Computed values

[MACE-MPA-0+D3(BJ) (machine-learned potential)] CuPt-ordered InGaP2 (R3m), -0.75% biaxial strain in the (0001) plane: volume = 23 Å³ per atom
[PBE] hexagonal Ga3CoLu8 (P6_3mc, no. 186): E_form = -0.4 eV per atom
[MACE-MPA-0 (machine-learned potential)] AgAuSn8 (C222): E_form = 0.0 eV per atom
[LDA] CrTiCN (Cm), +1.5% biaxial strain in the (001) plane: magnetic moment per atom = 0.0 μB per atom
[r2SCAN] tetragonal Zn4MgO5 (I-4m2, no. 119): me* = 0.23 m_0
[LDA] tetragonal rutile SnO2: calculated E_gap = 1.1 eV [measured: band gap = 3.8 eV (rutile, powder, UV-vis-NIR diffuse reflectance)]
[PET-OMat-S (machine-learned potential)] orthorhombic Ti3HfSi2Ge2 (Pmmm, no. 47): E_form = -0.5 eV per atom
[PBEsol] orthorhombic Pd3Fe (Pmmm, no. 47): volume = 14 Å³ per atom
[PET-OMAD-S (machine-learned potential)] rhombohedral MgGeN2 (R3m, no. 160), (0001)-plane biaxial strain: +1%: lowest ω_opt(Γ) (< 0 if imaginary) = 147.8 cm⁻¹
[HSE06] trigonal Mg2STe (P3m1, no. 156): calculated direct band gap = 2.381 eV
[PBE] monoclinic Zr2PbBaO6 (Pm, no. 6): calculated direct band gap = 3.502 eV
[PBEsol] bcc Cu (remark: doubtful: it includes the strain energy of another functional's geometry): total energy with respect to the face-centered cubic phase = 35.09 meV atom⁻¹